Simulation summary

compound & space group & case & theory & volume [A^3/atom] & measured \\
\hline
rhombohedral V₂AlB₆ & No. 166 & - & DFT (r2SCAN) & 8.1 & - \\
cubic LiCrS₂ & No. 227 & - & r2SCAN+rVV10 & 15.6 & LiCrS2 (P-3m1): volume = 15.57 Å³/atom (diffraction) \\
orthorhombic LaTaON₂ & No. 46 & - & r2SCAN+D4 & 13.3 & - \\
tetragonal CuMnSI & No. 129 & - & DFT-PBE & 27.4 & - \\
monoclinic AlHfO₂N & No. 12 & - & DFT (r2SCAN) & 11.7 & - \\
tetragonal CsCd₄As₃ & No. 123 & - & DFT-PBE & 29.0 & volume = 27.29 Å³/atom (200 K, diffraction) \\
fluorite-type LaH₂ & No. 225 & - & DFT (r2SCAN) & 15.2 & volume = 15.09 Å³/atom (diffraction) \\
tetragonal KRuAs & No. 129 & - & DFT (r2SCAN) & 29.8 & - \\
monoclinic RbAuI₃ & No. 12 & - & DFT (r2SCAN) & 42.2 & volume = 40.85 Å³/atom (295 K, diffraction) \\
hexagonal ordered K₂.₅Na₀.₅P & No. 187 & - & r2SCAN+rVV10 & 32.1 & - \\
triclinic Li₃Sr₃Fe₄N₆ & No. 1 & - & DFT-PBE & 15.0 & - \\
triclinic LiY₂TeBr₅ & No. 1 & - & rev-vdW-DF2 & 26.1 & - \\
triclinic BeB₃O₅F & No. 1 & - & DFT-PBE & 8.2 & - \\
orthorhombic La₂LuFeO₆ & No. 36 & - & DFT (r2SCAN) & 14.7 & - \\
orthorhombic CsLi₂Br₃ & No. 63 & - & r2SCAN+rVV10 & 29.9 & - \\
trigonal Ni₂MnF₆ & No. 149 & - & DFT-PBE & 11.8 & - \\
trigonal ScNbO₃(TeO₃) & No. 143 & - & hybrid DFT (HSE06) & 12.9 & - \\
Ca2AlVO5 & Cm & - & r2SCAN+U & 12.0 & - \\
anti-Ruddlesden–Popper Ba₄As₂O & - & - & DFT (r2SCAN) & 33.0 & - \\
HP2O2F3 & P1 & - & r2SCAN+D4 & 14.0 & - \\
monoclinic MgMn₁₉O₂₀ & No. 6 & - & r2SCAN+U & 13.2 & - \\
hexagonal LaNi₄C & No. 191 & - & DFT (r2SCAN) & 12.7 & - \\
ScRh2Al & Fm-3m & - & DFT (r2SCAN) & 14.8 & - \\
orthorhombic LiSi₂B & No. 19 & spin-paired calculation & DFT (r2SCAN) & 13.1 & - \\
hexagonal PdPtAs & No. 189 & - & DFT (r2SCAN) & 16.0 & - \\
rhombohedral BeW₃N₆ & No. 160 & - & DFT (r2SCAN) & 9.3 & - \\
orthorhombic CsSnI₃ & No. 62 & - & r2SCAN+rVV10 & 45.5 & volume = 43.59 Å³/atom (300 K, diffraction) \\
HgPtF4 & I4/mcm & - & DFT (r2SCAN) & 14.1 & - \\
Na2MoF6 & P-31m & - & r2SCAN+U & 13.4 & - \\
CuNb2Se4 & P3m1 & - & r2SCAN+rVV10 & 20.3 & - \\
orthorhombic NpMn₂Si₂ & No. 71 & - & DFT (r2SCAN) & 16.7 & - \\
orthorhombic NbWNi₂B₂ & No. 26 & - & DFT-PBE & 10.7 & - \\